{"formula": "Ca1 O32 Sn15 Ti8", "sg": "Cm", "xc": "r2SCANh", "atomic volume [Å3/atom]": 15}
{"formula": "L12 ScGa3", "xc": "DFT-r2SCAN", "atomic volume [Å3/atom]": 17, "experimental value": "volume = 17.17 Å³/atom (diffraction)"}